DFT results

[DFT (PBEsol)] In2GaAlSb4 (I-4): calculated smallest direct gap = 0.169 eV
[vdW-DF-C09] scandium tantalate (Pc, #7): formation energy per atom = -3.50 eV/atom
[r2SCAN meta-GGA] MnSe2O6 (P2_1/c, #14): largest atomic spin magnetic moment = 2.819 μB
[DFT (PBE)] TlAgI2 (P4/mmm, #123): crystallographic density D_x = 7.054 g/cm3, nearest-neighbor distance averaged over all atoms = 3.459 Å, lattice parameter a = 4.009 Å, c = 8.292 Å, mean distance d_avg of the 8 nearest atoms from the Ag site = 3.403 Å
[DFT (PBE)] ScLa3O6 (Cm, #8), lattice fixed to that of La3YO6: conduction-band effective mass = 1.94 m_0
[PBE0@PBE] AlBN2 (R3m, #160), biaxially strained by -1% in the (0001) plane: calculated band-gap energy = 5.04 eV
[DFT-LDA] CuLa4LiO8 (Cmmm, #65), +1.6% axial strain in the [100] direction: lattice parameter a = 5.260 Å, lattice parameter b = 12.95 Å, c = 5.142 Å, crystallographic density D_x = 7.152 g/cm3, nearest-neighbor distance averaged over all atoms = 2.104 Å, distance from copper to the closest atom in its first coordination shell = 1.799 Å; vs lab value: CuLa4LiO8 (Cmmm): a = 5.251, b = 13.154, c = 5.252 Å (diffraction, on the paper's own axes)
[DFT (PBE)] Li2HOI (Pnma): conduction-band effective mass = 0.41 m_0
[DFT (PBEsol)] AlInP2 (P-4m2, #115): calculated band-gap energy = 1.50 eV; vs lab value: In0.5Al0.5P (zincblende random alloy, F-43m): smallest direct gap 2.6 eV (film, low-temperature optical absorption)
[MACE-MPA-0 (machine-learned potential)] Ti2PbSrO6 (Pmm2, #25): bulk modulus K = 56 GPa
[PET-OMat-S (machine-learned potential)] TaSi7C8 (P3m1, #156): C44 = 62.54 GPa, isotropic Poisson ratio (VRH) = 0.260, polycrystalline longitudinal sound velocity = 8.943 km s⁻¹, transverse acoustic velocity v_T in polycrystalline form = 5.092 km s⁻¹, elastic Debye temperature θ_D = 758.6 K
[PBE+D3(BJ)] ZrTi2S6 (P-3m1, #164), lattice fixed to that of Hf2ZrS6: calculated smallest direct gap = 0.296 eV